First-principles data

With DFT-PBEsol, we obtain for zinc-blende AlP [F-43m] (at 3 GPa) an a-axis lattice constant of 5.410 Å, a ρ of 2.431 g/cm3, a mean distance to the closest neighbouring atom of 2.343 Å, a shortest P–neighbor distance in the first coordination shell of 2.343 Å, a d_max from P to its first coordination shell of 2.343 Å and a ΔV/V of -3.187 %. In experiments on AlP (F-43m) at ambient pressure, the density is 2.42 g/cm³. In experiments on AlP (zincblende, F-43m) at ambient pressure, a = 5.463 Å (300 K). Calculations on InN₂Sc [R3m] with DFT-PBEsol yield an a-axis lattice constant of 3.487 Å, a length of lattice vector c of 16.88 Å, a ρ of 5.264 g/cm3, a mean distance to the closest neighbouring atom of 2.102 Å, a shortest N–neighbor distance in the first coordination shell of 2.074 Å and a d_max from N to its first coordination shell of 2.170 Å. Calculations on CsCl-type AgSc with DFT-PBEsol yield an a-axis lattice constant of 3.382 Å, a ρ of 6.562 g/cm3 and a mean distance to the closest neighbouring atom of 2.929 Å. When it is measured, a = 3.412 Å (CsCl type, 298 K). With DFT-r2SCAN, we obtain for CLi [Immm] an a-axis lattice constant of 3.606 Å, a unit-cell parameter b of 4.815 Å, a length of lattice vector c of 5.345 Å, a ρ of 1.357 g/cm3, a mean distance to the closest neighbouring atom of 1.725 Å and a shortest C–neighbor distance in the first coordination shell of 1.252 Å. Experiment gives CLi (Immm) a = 3.656, b = 4.834, c = 5.442 Å (single crystal, powder X-ray diffraction, on the paper's own axes) and a density of 1.3 g/cm³ (orthorhombic). Calculations on AlBP₂ [P3m1] (-1% biaxial strain in the (11-20) plane) with DFT-PBEsol yield an a-axis lattice constant of 3.464 Å, a length of lattice vector c of 5.929 Å, a ρ of 2.668 g/cm3, a mean distance to the closest neighbouring atom of 2.065 Å, a shortest P–neighbor distance in the first coordination shell of 1.965 Å and a d_max from P to its first coordination shell of 2.349 Å. With DFT-PBEsol, we obtain for rock-salt AgCl [Fm-3m] (at 6 GPa) an a-axis lattice constant of 5.297 Å, a ρ of 6.404 g/cm3, a mean distance to the closest neighbouring atom of 2.649 Å, a shortest Ag–neighbor distance in the first coordination shell of 2.649 Å, a d_max from Ag to its first coordination shell of 2.649 Å and a ΔV/V of -8.111 %. Experiment gives AgCl (cerargyrite, Fm-3m) at ambient pressure a density of 5.6 g/cm³. Experiment gives AgCl (cubic, Fm-3m) at ambient pressure a = 5.55 Å. Calculations on diamond-cubic germanium [Fd-3m] (at 4.5 GPa) with DFT-PBEsol yield an a-axis lattice constant of 5.564 Å, a ρ of 5.602 g/cm3, a mean distance to the closest neighbouring atom of 2.409 Å, a shortest Ge–neighbor distance in the first coordination shell of 2.409 Å, a d_max from Ge to its first coordination shell of 2.409 Å and a ΔV/V of -5.642 %. When Ge (Fd-3m) at ambient pressure is measured, the density is 5.33 g/cm³ (300 K, intrinsic). When Ge (diamond, Fd-3m) is measured, a = 5.658 Å (single crystal, 298 K, undoped). Calculations on matlockite-type BaFI [P4/nmm] with DFT-PBEsol yield an a-axis lattice constant of 4.596 Å, a length of lattice vector c of 7.880 Å, a ρ of 5.652 g/cm3 and a mean distance to the closest neighbouring atom of 2.957 Å. As measured, it has a = 4.654, c = 7.962 Å (diffraction). As measured, BaFI (P4/nmm) has a density of 5.45 g/cm³ (Eu-doped). Calculations on CdZnSe2 [P-4m2] (-3% uniaxial strain along [001]) with DFT-PBEsol yield an a-axis lattice constant of 4.170 Å, a length of lattice vector c of 5.738 Å, a ρ of 5.586 g/cm3, a mean distance to the closest neighbouring atom of 2.494 Å, a shortest Zn–neighbor distance in the first coordination shell of 2.455 Å and a d_max from Zn to its first coordination shell of 2.455 Å. With DFT-PBEsol, we obtain for In₂Li₃ [R-3m] an a-axis lattice constant of 4.698 Å, a length of lattice vector c of 14.47 Å, a ρ of 4.512 g/cm3, a mean distance to the closest neighbouring atom of 2.819 Å, a shortest Li–neighbor distance in the first coordination shell of 2.771 Å and a d_max from Li to its first coordination shell of 3.269 Å. Measurements on it find a = 4.748, c = 14.74 Å (diffraction). With PBE+D3(BJ), we obtain for Janus SSeSn (+3% biaxial strain in the (0001) plane) an a-axis lattice constant of 3.866 Å, a length of lattice vector c of 5.690 Å, a ρ of 5.180 g/cm3, a mean distance to the closest neighbouring atom of 2.675 Å, a shortest S–neighbor distance in the first coordination shell of 2.649 Å and a d_max from S to its first coordination shell of 2.649 Å. Calculations on zinc silicon nitride [R3m] with DFT-PBEsol yield an a-axis lattice constant of 3.056 Å, a length of lattice vector c of 15.48 Å, a ρ of 4.835 g/cm3, a mean distance to the closest neighbouring atom of 1.777 Å, a shortest N–neighbor distance in the first coordination shell of 1.653 Å and a d_max from N to its first coordination shell of 2.090 Å. Calculations on Ru₃Ta₂Ti [P4/mmm] with DFT-r2SCAN yield an a-axis lattice constant of 3.070 Å, a length of lattice vector c of 9.750 Å, a ρ of 12.88 g/cm3 and a mean distance to the closest neighbouring atom of 2.698 Å. Calculations on rock salt NaCl with DFT-r2SCAN yield an a-axis lattice constant of 5.593 Å, a ρ of 2.219 g/cm3 and a mean distance to the closest neighbouring atom of 2.797 Å. As measured, it has a = 5.63 Å (X-ray diffraction) and a density of 2.17 g/cm³ (halite, 298 K). With DFT-PBEsol, we obtain for Na [Im-3m] (at 2 GPa) an a-axis lattice constant of 3.930 Å, a ρ of 1.258 g/cm3, a mean distance to the closest neighbouring atom of 3.403 Å, a shortest Na–neighbor distance in the first coordination shell of 3.403 Å, a d_max from Na to its first coordination shell of 3.403 Å and a ΔV/V of -16.66 %. Experiment gives Na (bcc, Im-3m) at ambient pressure a = 4.22 Å. Experiment gives Na (cubic, Im-3m) at ambient pressure a density of 0.971 g/cm³ (298 K). With DFT-PBEsol, we obtain for AlB2-type zirconium boride [P6/mmm] (at 2.5 GPa) an a-axis lattice constant of 3.145 Å, a length of lattice vector c of 3.495 Å, a ρ of 6.260 g/cm3, a mean distance to the closest neighbouring atom of 2.050 Å, a shortest B–neighbor distance in the first coordination shell of 1.816 Å and a d_max from B to its first coordination shell of 1.816 Å. Experimentally, ZrB2 (AlB2 type, P6/mmm) at ambient pressure has a density of 6.09 g/cm³ (X-ray density). Experimentally, ZrB2 (P6/mmm) at ambient pressure has a = 3.17, c = 3.532 Å (polycrystal, X-ray diffraction). With DFT-r2SCAN, we obtain for vacancy-ordered double perovskite cesium hexachlorostannate(IV) an a-axis lattice constant of 10.46 Å, a ρ of 3.469 g/cm3, a mean distance to the closest neighbouring atom of 2.731 Å and an average Cl nearest-neighbor distance of 2.454 Å. As measured, it has a = 10.355 Å (powder, diffraction). Calculations on zinc blende gallium(III) antimonide with DFT-PBEsol yield an a-axis lattice constant of 6.112 Å, a ρ of 5.570 g/cm3 and a mean distance to the closest neighbouring atom of 2.647 Å. When it is measured, a = 6.09 Å (cubic, single crystal) and the density is 5610 kg/m³, or 5.61 g/cm³ (zincblende, 298 K). With DFT-PBEsol, we obtain for body-centered cubic metallic lithium (at 2 GPa) an a-axis lattice constant of 3.291 Å, a ρ of 0.647 g/cm3, a mean distance to the closest neighbouring atom of 2.850 Å, a shortest Li–neighbor distance in the first coordination shell of 2.850 Å, a d_max from Li to its first coordination shell of 2.850 Å and a ΔV/V of -11.39 %. When Li (Im-3m) at ambient pressure is measured, the density is 0.534 g/cm³ (at STP). When Li (bcc, Im-3m) at ambient pressure is measured, a = 3.49 Å. Calculations on TiMoN2 [P-6m2] with DFT-PBEsol yield an a-axis lattice constant of 2.841 Å, a length of lattice vector c of 5.528 Å, a ρ of 7.386 g/cm3 and a mean distance to the closest neighbouring atom of 2.137 Å. Calculations on Rb2PtC2 [P-3m1] (+1.5% biaxial strain in the (0001) plane) with DFT-PBEsol yield an a-axis lattice constant of 5.431 Å, a length of lattice vector c of 5.185 Å, a ρ of 4.891 g/cm3, a mean distance to the closest neighbouring atom of 2.174 Å, a shortest Pt–neighbor distance in the first coordination shell of 1.953 Å and a d_max from Pt to its first coordination shell of 1.953 Å. When unstrained Rb2PtC2 (P-3m1) is measured, a = 5.369, c = 5.224 Å (diffraction). With DFT-PBEsol, we obtain for Ge₄VW [P4/mmm] an a-axis lattice constant of 3.272 Å, a length of lattice vector c of 8.169 Å, a ρ of 9.971 g/cm3 and a mean distance to the closest neighbouring atom of 2.643 Å. With DFT-PBEsol, we obtain for Al₂Os [I4/mmm] an a-axis lattice constant of 3.157 Å, a length of lattice vector c of 8.299 Å, a ρ of 9.808 g/cm3, a mean distance to the closest neighbouring atom of 2.603 Å and a mean bond length at the Os site for 14-fold coordination of 2.791 Å. Measurements on Al2Os (I4/mmm) find a = 3.162, c = 8.302 Å. With DFT-PBEsol, we obtain for PtS [P42/mmc] (+1% uniaxial strain along [001]) an a-axis lattice constant of 3.453 Å, a length of lattice vector c of 6.127 Å, a ρ of 10.33 g/cm3, a mean distance to the closest neighbouring atom of 2.308 Å, a shortest S–neighbor distance in the first coordination shell of 2.308 Å and a d_max from S to its first coordination shell of 2.308 Å. When unstrained PtS (P42/mmc) is measured, the density is 10.06 g/cm³. When unstrained PtS (cooperite, tetragonal, P42/mmc) is measured, a = 3.47, c = 6.11 Å.